First-principles data

Q: What does DFT (PBEsol) give for indium(III) arsenate (space group Cmcm, orthorhombic)?
A: The lowest zone-center optical phonon frequency (negative if imaginary) is 85.32 cm-1, the one-third of the trace of the high-frequency dielectric tensor is 3.796 and the isotropically averaged refractive index n(λ → ∞) is 1.948.

Q: What does PBEsol+D3(BJ) give for ordered In0.5Ga0.5N (space group P-4m2, tetragonal) (10 GPa)?
A: The cell volume per atom is 13 Å3/atom.

In experiments on AgInSe2 (I-42d), the volume is 27.00 Å³/atom (diffraction).
Task: estimate the HISS+SOC result for chalcopyrite AgInSe2 (space group I-42d).
Answer: cell volume per atom 28 Å3/atom

Q: What does r2SCAN-L give for Cu3RhAl4 (space group Im-3m)?
A: The E_f is -0.4 eV atom⁻¹.

Q: What does MS0 give for Cu3Ge2Rh4 (space group P-3m1, trigonal) (remark: doubtful: it includes the strain energy of another functional's geometry)?
A: The E_f is -0.3 eV atom⁻¹.

Task: estimate the DFT (PBEsol) result for Ir3PtSn8 (space group Pm-3m) (remark: without LO-TO splitting).
Answer: highest phonon wavenumber at q = 0 (without LO–TO splitting) 179 cm-1

Task: estimate the DFT (r2SCAN) result for ZnHg3S4 (space group R3m).
Answer: computed lowest direct bandgap 0.202 eV

Task: estimate the hybrid DFT (HSE06) result for barium metasilicate (space group P212121, orthorhombic).
Answer: cell volume per atom 16 Å3/atom

Q: What does optB88-vdW give for ordered In0.25Ga0.25Al0.5Sb0.75As0.25 (space group Cm, monoclinic) (remark: doubtful: it includes the strain energy of another functional's geometry)?
A: The E_f is -0.2 eV atom⁻¹.

Task: estimate the DFT (LDA) result for Pb2Pt3SiTi3 (space group P3m1, trigonal).
Answer: computed E_gap 0.7 eV

Task: estimate the DFT (PBEsol) result for sodium tetrachloromercurate(II) (space group Cmmm, orthorhombic).
Answer: electron effective mass 0.51 mₑ

Task: estimate the DFT (PBEsol) result for CdHgZn2Te2Se2 (space group Cm).
Answer: cell volume per atom 28 Å3/atom